First-principles data

Mg₂InAl₂ (space group #10) was studied in TM (remark: doubtful), where its D(E) averaged from about 0.2 eV below to about 0.2 eV above E_F equals 0.386 states/eV per atom.
Within MACE-MPA-0 (machine-learned potential), aluminum orthoarsenate (space group #5) is found to have a ΔE_f of -2.01 eV atom⁻¹. Experimentally, AlAsO4 (P3121) has a formation enthalpy of -1431.1 kJ/mol (298.15 K).
Within AM05, RuCu₂ (space group #63) is found to have a ΔE_f of 0.29 eV atom⁻¹.
Within rigid-ion Morse (force field), hexagonal delafossite ScCuO₂ is found to have a V/N of 12.7 Å³/atom. In the lab, ScCuO2 (P63/mmc) shows a volume of 12.77 Å³/atom (100 K, diffraction).